Within MACE-MPA-0 (machine-learned potential), Ca<sub>2</sub>SnO<sub>4</sub> (No. 55) is found to have a volume of 13.5 A^3/atom. In experiments on it, the volume is 13.02 Å³/atom (diffraction).

normal spinel Mg<sub>2</sub>SnO<sub>4</sub> was studied in PBE, where its volume equals 11.9 A^3/atom.

Within PET-OMat-S (machine-learned potential), ordered Sn<sub>0.375</sub>Si<sub>0.125</sub>Ge<sub>0.5</sub> (No. 215) is found to have a volume of 27.8 A^3/atom.

Within MACE-MPA-0 (machine-learned potential), LaYO<sub>3</sub> (No. 11) is found to have a volume of 15.2 A^3/atom.

ordered Si<sub>0.5</sub>Ge<sub>0.5</sub> (No. 40) was studied in r2SCAN, where its volume equals 21.3 A^3/atom.

Within r2SCAN, CsCdBr<sub>3</sub> (No. 194) is found to have a volume of 35.2 A^3/atom. Experiment gives CsCdBr3 (P63mc) a volume of 34.87 Å³/atom (293 K, diffraction).

AlBNSb (No. 187) was studied in PBE+D3(BJ), where its volume equals 16.0 A^3/atom.

Al<sub>2</sub>B<sub>2</sub>SbP<sub>3</sub> (No. 42) was studied in PBEsol, where its volume equals 17.3 A^3/atom.

TiGeSi (F222) was studied in PBEsol, where its volume equals 14.6 A^3/atom.

Within PBEsol, ScGaN2 (P3m1) is found to have a volume of 12.8 A^3/atom.

Within WC, NbV (No. 221) is found to have a volume of 15.3 A^3/atom.

BaSrZrSnO<sub>6</sub> (No. 139) was studied in MACE-MPA-0 (machine-learned potential), where its volume equals 14.7 A^3/atom.

Within PBEsol, Cd2TeSe (R3m) is found to have a volume of 31.2 A^3/atom.

Within PET-OMat-S (machine-learned potential), Ta<sub>3</sub>Pb<sub>3</sub>SeS<sub>5</sub> (No. 157) is found to have a volume of 22.7 A^3/atom.

Pt<sub>5</sub>CdP (No. 123) was studied in PBE, where its volume equals 16.1 A^3/atom.

Within PBE+D3(BJ), ordered W<sub>0.5</sub>Mo<sub>0.5</sub>Se<sub>2</sub> (No. 51) is found to have a volume of 19.8 A^3/atom.

AlGaP2 (P-4m2) was studied in PBEsol, where its volume equals 20.3 A^3/atom.

Fe3C2 (I4/mmm) was studied in PBE, where its volume equals 9.2 A^3/atom.

Y<sub>2</sub>CH<sub>2</sub> (No. 164) was studied in PET-OMAD-S (machine-learned potential), where its volume equals 13.5 A^3/atom. As measured, it has a volume of 13.88 Å³/atom (diffraction).

Within SevenNet-l3i5 (machine-learned potential), ordered Ge<sub>0.5</sub>Si<sub>0.5</sub>O<sub>2</sub> (No. 5) is found to have a volume of 17.2 A^3/atom.

ScAlN2 (C2/m) was studied in vdW-DF2, where its volume equals 10.7 A^3/atom.

Within PBEsol, ordered In<sub>0.75</sub>Al<sub>0.125</sub>Ga<sub>0.125</sub>Te<sub>0.875</sub>S<sub>0.125</sub> (No. 8) is found to have a volume of 29.7 A^3/atom.

Within PBEsol, ordered InSe<sub>0.75</sub>S<sub>0.25</sub> (No. 221) is found to have a volume of 23.9 A^3/atom.

delafossite PdCoO<sub>2</sub> was studied in PBEsol, where its volume equals 10.1 A^3/atom.